GGA-PBE gives ScRh$_{3}$Si$_{2}$ (P6/mmm) a ΔE$_{f}$ of -0.89 eV atom⁻¹.
r2SCAN+U predicts that K2Fe2MoO5 (C2) has a ΔE$_{f}$ of -1.63 eV atom⁻¹.
HSEsol gives Cs3AgI4 (I-43m) a magnetic moment of 0.00 Bohr magnetons per atom.
r2SCAN+rVV10 gives LaThPSe$_{3}$ (P2$_{1}$/m) a ΔE$_{f}$ of -1.89 eV atom⁻¹.
r2SCAN+rVV10 predicts that CsLiAu$_{2}$S$_{2}$ (Cmme) has an atomic volume of 25.0 Å^3/atom.
r²SCAN gives RbFeO2 (Fd-3m) a largest atomic magnetic moment of 3.43 μ_B, a spontaneous magnetization of 0.00 T and an energy advantage of parallel spin alignment over the best alternative arrangement of -585 meV per magnetic atom. In the lab, RbFeO2 (Pbca) shows an ordered moment of 3.925 μB (for Fe, neutron powder diffraction).
r²SCAN gives GdYCo4B4 (P4/mmm) a compression modulus of 153 GPa.
r2SCAN+rVV10 gives BaGa$_{2}$GeS$_{6}$ (P1) (ISPIN = 1) a ΔE$_{f}$ of -1.12 eV atom⁻¹.